We ran DFT-PBEsol on trigonal Zn3CdS4 (space group P3m1, no. 156) and found that its volume is 20 Å³/atom.
We ran PET-OMAD-S (machine-learned potential) on tetragonal Zn4RbAs3 (space group P4/mmm, no. 123) and found that its volume is 22 Å³/atom. Experiment gives it a volume of 22.52 Å³/atom (200 K, diffraction).
We ran PET-OMat-S (machine-learned potential) on monoclinic GaFeMnAs (space group P21, no. 4) and found that its volume is 13 Å³/atom.
We ran DFT-PBEsol on monoclinic Sc5InYN7 (space group Cm, no. 8) ((001) plane strained biaxially by -1%) and found that its volume is 12 Å³/atom.
When monoclinic MoWN3F3 (space group Cm, no. 8) is calculated with DFT-PBEsol, the volume is 15 Å³/atom.
We ran SevenNet-0 (machine-learned potential) on orthorhombic Pb3SSe2 (space group Immm, no. 71) ((001) plane strained biaxially by +1.2%) and found that its volume is 29 Å³/atom.
We ran DFT (LDA) on trigonal TiGeSi2O8 (space group P3m1, no. 156) (at 10 GPa) and found that its volume is 18 Å³/atom.
We ran DFT-PBE on monoclinic GaAgOSe (space group Pm, no. 6) and found that its volume is 20 Å³/atom.
When hexagonal Ga2CuAuO4 (space group P-6m2, no. 187) is calculated with DFT-PBEsol, the volume is 11 Å³/atom.
We ran GFN1-xTB (tight binding) on tetragonal Al2PAs (space group P-4m2, no. 115) (under uniaxial strain of +2% in the [110] direction) and found that its volume is 22 Å³/atom.
When rhombohedral BiSbSeTe2 (space group R3m, no. 160) is calculated with PET-MAD-S 1.6+D3(BJ) (machine-learned potential), the volume is 32 Å³/atom.
When trigonal Mo2Nb2S5Se3 (space group P3m1, no. 156) ((0001) plane strained biaxially by +0.8%) is calculated with PBE+D3(BJ), the volume is 19 Å³/atom.